## AlPS$_2$Se$_2$ (space group P1, No. 1)
GGA-PBEsol results
wavenumber of the lowest-lying optical phonon at the Brillouin zone centre (negative if imaginary): 69.70 cm^-1
average electronic part of the relative permittivity: 6.332
n$_{avg}$ (long-wavelength limit, mean over directions): 2.516

## β-CuCNS (space group R3m, No. 160), uniaxial strain ε = +0.8% along [11$\bar{2}$0]
DSH results
calculated band gap: 4.68 eV
observed: unstrained CuCNS (beta, hexagonal (rhombohedral), R3m): band gap = 3.6 eV (powder, UV-visible absorption)

## Ag$_2$Sb$_2$MnSe$_6$ (space group C2/m, No. 12)
r²SCAN results
mean first-shell distance at the Se site: 2.776 Å

## MnInGe (space group I4mm, No. 107)
SCAN+rVV10 results
total magnetic moment per atom: 1.06 μB/atom

## CsAsCl$_6$ (space group F$\bar{4}$3m, No. 216)
GGA-PBEsol results
formation energy per atom: -0.96 eV per atom

## Zn$_2$In$_2$GaGe (space group P1, No. 1), +1.6% isotropic strain within the (001) plane
HSE06 results
calculated band gap: 0.00 eV

## Ba$_2$Mg$_4$Si$_3$GeO$_{14}$ (space group Pm, No. 6)
MACE-MPA-0 (machine-learned potential) results
formation energy per atom: -2.91 eV per atom

## Hf$_3$Ru (space group Pm$\bar{3}$n, No. 223), lattice fixed to that of Nb$_3$Ru
r²SCAN results
N(E) within ~0.2 eV of E$_F$: 0.949 states/eV per atom

## Nb4VB6 (space group Cmmm)
r²SCAN results
length of lattice vector a: 3.121 Å
b lattice parameter: 22.59 Å
lattice constant c: 3.262 Å
density: 7.038 g/cm³
mean nearest-neighbour distance: 2.057 Å

## NaBaLaBr6 (space group P3)
PET-MAD-S 1.6 (machine-learned potential) results
C$_{44}$: 19.52 GPa
Poisson's ratio (Hill): 0.296
polycrystalline longitudinal elastic wave velocity v$_l$: 3.281 km s⁻¹
speed of sound (shear waves, polycrystal): 1.765 km s⁻¹
Debye temperature (elastic): 187.4 K

## Hf$_5$Pd (space group Cmmm, No. 65)
rSCAN results
N(E) within ~0.2 eV of E$_F$: 1.097 states/eV per atom

## Mo$_4$Co$_2$NiRu (space group Pmm2, No. 25)
GGA-PBEsol results
compression modulus: 281 GPa